Crystal	Space group	System	Method	Remark	Result	measured
ScGa4AlN6	P3m1	-	DFT-PBE	-	me* 0.21 mₑ	-
antiperovskite ZnCo3C	-	-	SCAN	-	net spin moment 0.86 Bohr magnetons per atom	-
delafossite CuTaN2	R-3m	uniaxial strain ε = -2% along [1-100]	DFT-PBE	doubtful	me* 0.37 mₑ	-
PbBr2	-	2D sheet, strained +2.4% along both in-plane axes	HSE06@PBE	-	theoretical min. direct gap 4.041 eV	-
Al5InSb6	P31m	+1% biaxial strain in the (0001) plane	DFT-PBE	-	theoretical min. direct gap 0.676 eV	-
LiCH3O3	Pna21	-1.5% biaxial strain in the (001) plane	MACE-MPA-0+D3(BJ) (machine-learned potential)	-	V/N 9.8 Å³/atom	-
CuSbCl4	C2/m	-	DFT (LDA)	-	V/N 21.7 Å³/atom	-
WMoS4	-	sheet, +0.5% biaxial strain in its plane	DFT-PBE	-	me* 0.38 mₑ	-
CuGaHfTiO6	R3	-	DFT-PBE	-	theoretical min. direct gap 1.038 eV	-
Pt2SSe3	-	sheet, +1% biaxial strain in its plane	DFT (LDA)	-	theoretical band gap Eg 1.33 eV	-
ordered PbSe0.125Te0.875	C2/m	uniaxial strain ε = +1.6% along [010]	DFT-PBE	-	V/N 34.9 Å³/atom	-
NaNi4F13	I-4	-	DFT-r2SCAN	-	net spin moment 0.00 Bohr magnetons per atom	-
ordered In0.25Ga0.75N	Pm-3m	-	DFT-PBE	-	speed of sound (longitudinal, polycrystalline) 6.811 km/s; shear sound speed (polycrystalline) 3.974 km/s; ΘD (elastic) 594.7 K	-
WTe2	-	2D sheet	DFT (LDA)	-	average DOS within approximately ±0.2 eV of the Fermi level 0.172 states/eV per atom	-
rock-salt YSb	-	-	DFT-PBE	-	average DOS within approximately ±0.4 eV of the Fermi level 0.157 states/eV per atom	-
BaIr2B2	I4/mmm	lattice parameters set to BaIr2P2 values	DFT-PBEsol	-	product of resistivity and electron mean free path along the c direction 37.96 10⁻¹⁶ Ω m²	-
Zn3Ga	Immm	+1% biaxial strain in the (001) plane	DFT-PBE	-	theoretical band gap Eg 0.00 eV	-
Co2NiPt	I4/mmm	-	SevenNet-0 (machine-learned potential)	-	second-order elastic constant C44 77.40 GPa; Poisson's ratio (Voigt–Reuss–Hill average) 0.378; speed of sound (longitudinal, polycrystalline) 4.632 km/s; shear sound speed (polycrystalline) 2.048 km/s; ΘD (elastic) 299.1 K	-
Mg2CdZnSe4	R-3m	-	DFT-PBEsol	-	density 5.525 g cm⁻³; avg. NN distance rNN 2.710 Å; cell length a 3.861 Å; c 37.87 Å; average of the 6 shortest interatomic distances from the Se site 2.732 Å	-
PtTe	R-3m	uniaxial strain ε = +3% along [1-100]	r2SCAN+rVV10	-	average DOS within approximately ±0.2 eV of the Fermi level 0.459 states/eV per atom; Fermi velocity averaged over the Fermi surface 8.475 10⁵ m/s	-
ReSTe	P-6m2	-	TPSS	-	average DOS within approximately ±0.2 eV of the Fermi level 0.859 states/eV per atom	-
ordered CoGe0.5Si0.5	P21	-	DFT-r2SCAN	-	d_min(Ge–first shell) 2.342 Å; maximum first-shell Ge–neighbour separation r_max 2.810 Å	-
VMoS2Se2	-	2D sheet	DFT-r2SCAN	doubtful	WF 4.89 eV	-
H2HgSnO4	Pmc21	-1% biaxial strain in the (001) plane	DFT-PBEsol	-	theoretical band gap Eg 0.20 eV	-
PbSnSe2Te	-	2D sheet	MACE-MPA-0 (machine-learned potential)	doubtful: it includes the strain energy of another functional's geometry	E_form -0.30 eV per atom	-
Hf2NbVN4	C2/m	uniaxial strain ε = +0.8% along [010]	DFT-PBEsol	-	net spin moment 0.05 Bohr magnetons per atom	-
Ga3AlN4	Cm	+2% biaxial strain in the (001) plane	PBE0@PBE	-	theoretical min. direct gap 3.670 eV	Ga3AlN4 (alloy, P63mc): band gap = 3.95 eV (film, 106 nm, 300 K, spectroscopic ellipsometry)
SnSe2	Fd-3m	lattice parameters set to SnS2 values	DFT-r2SCAN	doubtful	average DOS within approximately ±0.4 eV of the Fermi level 0.128 states/eV per atom	-
Sn2S3O12	R-3	under biaxial strain of -3% in the (0001) plane, other dimensions fixed	rev-vdW-DF2	doubtful	me* 1.49 mₑ	-
Hf3Ni7C2	P63/mmc	-	DFT-PBE	-	net spin moment 0.00 Bohr magnetons per atom	-
Zr5HfCN5	P3m1	uniaxial strain ε = -1.5% along [1-100]	PET-OMat-S (machine-learned potential)	-	E_strained − E_unstrained 2.748 meV atom⁻¹; longitudinal stress in uniaxial tension (+) or compression (−) -4.842 GPa	-
GaAlPSb	R3m	ε_biax = -1% in the (0001) plane	MACE-MPA-0 (machine-learned potential)	-	V/N 24.5 Å³/atom	-